compound, symmetry, system, measured, functional, remark, atomic volume [Å^3/atom]
ZrTiVN3, "P3m1, no. 156", +1.6% [1-100] uniaxial strain, -, PBEsol, -, 9.9
MnCoNiGe, F-43m, -, -, rVV10, -, 12.3
HfTe2 (hafnium ditelluride), "Fd-3m, no. 227", -, -, MACE-MPA-0 (machine-learned potential), -, 32.5
Pb2ZrTiO6, Pmm2, +2.25% biaxial strain in the (010) plane, -, LDA, -, 13.6
B2 cesium chloride, -, -, volume = 34.84 Å³/atom (diffraction), PW91, -, 36.6
CoPd, "P-6m2, no. 187", -, -, PBEsol, -, 12.8
ordered Sn0.25Si0.75C, "P-43m, no. 215", -1.2% [111] uniaxial strain, -, GFN1-xTB (tight binding), -, 11.6
CuReO4 (copper(I) perrhenate), "Fd-3m, no. 227", -, -, SevenNet-l3i5 (machine-learned potential), -, 14.0
ZrTi9Ge6, Amm2, -1.6% biaxial strain in the (010) plane, -, PBE, -, 16.3
TaNb5N6, "R32, no. 155", under an applied pressure of 3 GPa, -, r2SCAN, -, 10.8
Al2ZrO5, "Cmcm, no. 63", -, -, PBEsol, -, 11.1
MgCd5S3Se3, "P3m1, no. 156", under biaxial strain of -1.5% in the (0001) plane, -, PBE, -, 27.0
Pb5C4Ge, "R3m, no. 160", under an applied pressure of 1.5 GPa, -, PBEsol, -, 20.3
Rb2SiBrI5, "I4mm, no. 107", -, -, MACE-MPA-0 (machine-learned potential), -, 41.0
WAl3, I4/mmm, -, -, r2SCAN, -, 14.9
ordered LiMg0.5Cd0.5, "P6_3/mmc, no. 194", -, -, PET-MAD-S 1.6 (machine-learned potential), -, 21.0
GaAlN2, P3m1, +0.5% biaxial strain in the (10-10) plane, -, PET-MAD-S 1.6 (machine-learned potential), -, 11.0
MgSO, "R3m, no. 160", under biaxial strain of -0.8% in the (0001) plane, -, r2SCAN+rVV10, -, 14.2
Sc5Al2Sb7, "C2/m, no. 12", -, -, PBEsol, -, 24.4
CoPt2Ni, "R3m, no. 160", -, -, EAM (force field), -, 13.1
ordered PbSe0.75Te0.25, "R-3m, no. 166", -, -, PBEsol, -, 29.6
W2Mo2S5Se3, "P3m1, no. 156", under biaxial strain of +3.6% in the (0001) plane, -, GFN1-xTB (tight binding), doubtful: it relaxed to a cell whose proportions differ from the given one's by over 8%, 19.1
alpha-gallium oxide, -, -, "Ga2O3 (C2/m): volume = 10.44 Å³/atom (273 K, diffraction)", PET-MAD-S 1.6 (machine-learned potential), -, 9.7
Cu3In2GaSe6, P-4m2, -0.5% biaxial strain in the (001) plane, -, PBEsol, -, 23.2
LaY, "P-6m2, no. 187", -, -, LDA, -, 31.4
ordered W0.25Mo0.75S2, "Pmm2, no. 25", under biaxial strain of +2.4% in the (010) plane, -, GFN1-xTB (tight binding), doubtful: it relaxed to a cell whose proportions differ from the given one's by over 8%, 18.3
TiRuPtAl, "P4mm, no. 99", -, -, TPSS, -, 14.5
Li2NaPb, "Fm-3m, no. 225", -, -, PBEsol, -, 21.0
Si2SnGe, P31m, -1% biaxial strain in the (0001) plane, -, PBEsol, -, 23.5
SnPbGe2, "P3m1, no. 156", -, -, PET-OMAD-S (machine-learned potential), -, 30.1
3C-silicon carbide, "F-43m, no. 216", -, volume = 10.35 Å³/atom (diffraction), PBE+D3(BJ), -, 10.3
Mg3ScAg4, "Im-3m, no. 229", -, -, PBE, -, 19.1